compound, space group, theory, V/N [Å^3/atom], observed
PdTe, "Fm3̄m, cubic", MS2, 20.8, PdTe (P63/mmc): volume = 21.17 Å³/atom (diffraction)